## ordered In0.5Ga0.5N (P-4m2), +1% (001) biaxial strain, out-of-plane dimension fixed
PBE+D4 results
remark: without LO-TO splitting
top zone-centre optical mode: 593 1/cm

## rutile germania, [001] axis strained uniaxially by +1%
DFT (LDA) results
remark: without LO-TO splitting
top zone-centre optical mode: 849 1/cm
experiment: unstrained GeO2 (rutile-type, P42/mnm): highest zone-centre phonon 873 cm⁻¹ (300 K, micro-Raman spectroscopy)

## CdI2-type magnesium iodide (P-3m1), +2.25% shear deformation between [1-100] and [11-20]
PBE+D3(BJ) results
remark: without LO-TO splitting
top zone-centre optical mode: 267 1/cm

## Ag4BaLa (F-43m)
PET-MAD-S 1.6 (machine-learned potential) results
remark: without LO-TO splitting
top zone-centre optical mode: 148 1/cm

## ScRuZn2 (Fm-3m)
SevenNet-0 (machine-learned potential) results
remark: without LO-TO splitting
top zone-centre optical mode: 196 1/cm

## ordered Bi2S1.5Te1.5 (C2/m)
PET-MAD-S 1.6+D3(BJ) (machine-learned potential) results
remark: without LO-TO splitting
top zone-centre optical mode: 235 1/cm

## BaTe3Zr (P63/mmc)
SevenNet-0 (machine-learned potential) results
remark: without LO-TO splitting
top zone-centre optical mode: 144 1/cm

## Ca2O6ScTa (Pmm2)
DFT-PBE results
remark: without LO-TO splitting
top zone-centre optical mode: 787 1/cm